1. lead tin sulfide (Pb5SnS6) in #12, (010) surface, thickness t = 12.5 Å: HSE06 theoretical smallest direct gap 1.540 eV
2. β-indium monoselenide in #194, Al dopant on an In site (Al(In)), 1 out of 16: HSE06+D3(BJ) theoretical largest eigenvalue gap in the neighborhood of the Fermi level 1.297 eV, theoretical gap between the highest occupied and lowest unoccupied levels 1.297 eV [experiment: undoped InSe (P63/mmc): band gap 1.34 eV (12 K, photoluminescence)]
3. intermetallic Nb2Pd9Bi in #123, neutral Nb monovacancy (V(Nb)), 24 atoms per supercell, pure elements as reference: r2SCAN-L (remark: doubtful: it includes the strain energy of another functional's geometry) defect formation enthalpy ΔH_f 1.05 eV
4. HfTi5C3N3 in #99, neutral N monovacancy (V(N)) (site 2 of 3), cell size N_atoms = 48: r2SCAN+SOC electronic DOS in a window of about ±0.4 eV centered on the Fermi energy 0.305 states/eV per atom
5. intermetallic Y3Ir2NiAl3 in #189: r²SCAN volume 18.6 A^3/atom
6. ScInTiZnN in #47: BEEF-vdW theoretical bandgap 0.00 eV
7. indium tin oxide (In2SnO5) in #63, (001) surface, thickness t = 15.7 Å: SG4 E_vac − E_VBM 6.27 eV
8. scandium indium fluoride (Sc2InF7) in #65, neutral F monovacancy (V(F)) (site 2 of 3), cell size N_atoms = 30: HSE06 theoretical largest eigenvalue gap in the neighborhood of the Fermi level 2.178 eV, theoretical gap between the highest occupied and lowest unoccupied levels 1.553 eV, M_tot per cell 1 μB, largest local magnetic moment (spin contribution) 0.090 μB
9. cadmium zinc sulfide (CdZn6S7) in #160, neutral interstitial H (H(i)), cell size N_atoms = 42: vdW-DF-cx (remark: doubtful: the moment doesn't fit the electron count, so bands are partly filled on this k-mesh) theoretical largest eigenvalue gap in the neighborhood of the Fermi level 1.657 eV, theoretical gap between the highest occupied and lowest unoccupied levels 0.000 eV
10. zirconium titanium gallium carbide (Zr5TiGa2C2) in #38: r²SCAN density 6.426 g/cm³, average nearest-neighbor distance 2.367 Å, lattice constant a 8.803 Å, lattice parameter b 3.383 Å, c-axis length 11.58 Å, average distance between Ti and its 2 nearest neighbours 2.191 Å
11. zirconium titanium tin sulfide (ZrTi2SnS8) in #10, neutral Sn-on-Ti antisite (Sn(Ti)) (site 2 of 2), 24 atoms per supercell, pure elements as reference: rVV10 defect formation enthalpy ΔH_f 3.15 eV
12. intermetallic HfPdCu in #107: r2SCAN+SOC (remark: doubtful: it includes the strain energy of another functional's geometry) ΔE_f -0.55 eV atom⁻¹
13. W2SSeTe2 in #156, neutral Se monovacancy (V(Se)), 24 atoms per supercell, pure elements as reference: HSE06 (remark: doubtful: it includes the strain energy of another functional's geometry) defect formation enthalpy ΔH_f 3.78 eV
14. intermetallic LaZnAl in #12, (110) surface, thickness t = 7.9 Å: PBEsol electronic DOS in a window of about ±0.2 eV centered on the Fermi energy 0.866 states/eV per atom
15. Y3Pd2 in P4/mbm: optB88-vdW electronic DOS in a window of about ±0.2 eV centered on the Fermi energy 0.914 states/eV per atom
16. barium aluminum germanide (BaAl2Ge2) in #139, (101) surface, thickness t = 4.0 Å: PBEsol average nearest-neighbor distance 2.699 Å, vertical distance between the film's topmost and bottommost nuclei 2.841 Å, shortest interatomic distance 2.553 Å
17. Ni2CuAl4 in C2/m: r²SCAN electronic DOS in a window of about ±0.4 eV centered on the Fermi energy 0.302 states/eV per atom
18. CaPtAl in P4/nmm: PBEsol (remark: without LO-TO splitting) highest Γ-point phonon frequency 321 1/cm
19. GaAl7P7As in #8: HSE06 theoretical largest eigenvalue gap in the neighborhood of the Fermi level 2.166 eV, theoretical gap between the highest occupied and lowest unoccupied levels 2.166 eV
20. Tl2ZnF4 in I4/mmm, (001) surface, 20.7 Å film: HLE16 E_vac − E_VBM 7.43 eV
21. CsBC4N4 in C2/c, neutral C vacancy, 40-atom cell: DD-r2SCANH theoretical largest eigenvalue gap in the neighborhood of the Fermi level 8.945 eV, theoretical gap between the highest occupied and lowest unoccupied levels 8.945 eV, M_tot per cell 2 μB, largest local magnetic moment (spin contribution) 1.294 μB
22. AuGaS2 in R-3m: PBEsol (remark: without LO-TO splitting) highest Γ-point phonon frequency 441 1/cm
23. intermetallic Sr2Ga3Al5 in #21: HSE06 electronic DOS in a window of about ±0.4 eV centered on the Fermi energy 0.211 states/eV per atom
24. Al8C3N4 in R-3m, F substituting for N (site 2 of 2), 1 in 12: r²SCAN lattice constant a 3.251 Å, c-axis length 55.27 Å, volumetric strain based on volume per atom 1.392 %
25. VMoN in P4/nmm, (100) surface, 4.3 Å film: vdW-DF2 (remark: doubtful: it includes the strain energy of another functional's geometry) specific surface energy 2.29 J/m²
26. hexagonal yttrium disilicide, Cu dopant on a Si site (Cu(Si)), 1 out of 16: HSE06 substitutional energy -1.75 eV
27. YSc2AlC in P4/mmm: HSE12s electronic DOS in a window of about ±0.4 eV centered on the Fermi energy 0.184 states/eV per atom
28. Mg5NiRh5P in C2/m, middle pair: PET-OMat-S (machine-learned potential) binding energy E_b of the defect pair (negative for attraction) 0.011 eV
29. MgCd2ZnSe4 in P3m1: HISS theoretical bandgap 2.32 eV
30. MgBiS2Br in #12: PBEsol (remark: without LO-TO splitting) highest Γ-point phonon frequency 342 1/cm
31. bismuth telluride (BiTe2) in #12, ultrathin sheet, 1L: rVV10 electron effective mass m* 0.18 m0
32. PrZn3P3 in P63/mmc, Ga substituting for Zn (3-fold site), 1 in 18: HSE06 (remark: doubtful: it includes the strain energy of another functional's geometry) substitutional energy -5.33 eV